Calculated properties

Task: estimate the HLE17 result for rutile chromium dioxide (on the r2SCAN+U structure).
Answer: computed energy band gap 0.00 eV

Task: estimate the vdW-DF3-opt2 result for LiEuPSe4 (Ama2).
Answer: computed energy band gap 0.06 eV
As measured, LiEuPSe4 (Ama2) has an optical gap of 2.0 eV (at an unstated temperature).

Task: estimate the BLYP result for 1T-hafnium ditelluride (P-3m1) (remark: it relaxed far from the starting structure).
Answer: computed energy band gap 0.13 eV

Task: estimate the r2SCANh result for EuZnGeS4 (Fddd).
Answer: computed energy band gap 0.37 eV
When EuZnGeS4 (orthorhombic, Fdd2) is measured, the band gap is 2.26 eV (single crystal).

Q: What does rev-vdW-DF2 give for diaoyudaoite (sodium beta-alumina)?
A: The computed energy band gap is 4.48 eV.
Experiment gives NaAl11O17 (P63/mmc) a band gap of 6.0 eV (β-alumina).

Q: What does HSE06 with spin-orbit coupling give for rock-salt strontium selenide (on the r2SCAN+rVV10 structure)?
A: The computed energy band gap is 2.92 eV.
Experiment gives it a band gap of 3.81 eV (NaCl structure, 2 K, indirect, X-Gamma).

Task: estimate the HSE06+D3 result for Sr3Cu2Sc2O5S2 (I4/mmm).
Answer: computed energy band gap 3.40 eV
In the lab, it shows a band gap of 3.3 eV (polycrystal, 295 K, diffuse reflectance).

Q: What does r2SCAN0 give for scacchite (manganese(II) chloride)?
A: The computed energy band gap is 6.09 eV.

Q: What does G0W0@r2SCAN give for CdI2-type iron(II) iodide (on the r2SCAN+U+rVV10 structure)?
A: The computed energy band gap is 1.52 eV.

Q: What does r2SCAN+D3 give for HoNiSb (F-43m) (remark: 4f levels left out)?
A: The computed energy band gap is 0.41 eV.
Experimentally, it has a band gap of 0.15 eV (thermal activation gap).

Task: estimate the HSE06, corrected for spin-orbit coupling result for β-PbO2 (P42/mnm).
Answer: computed energy band gap 0.29 eV
When it is measured, the optical gap is 1.7 eV (β).

Q: What does r2SCAN0 give for aragonite calcium carbonate (Pnma)?
A: The computed energy band gap is 7.48 eV.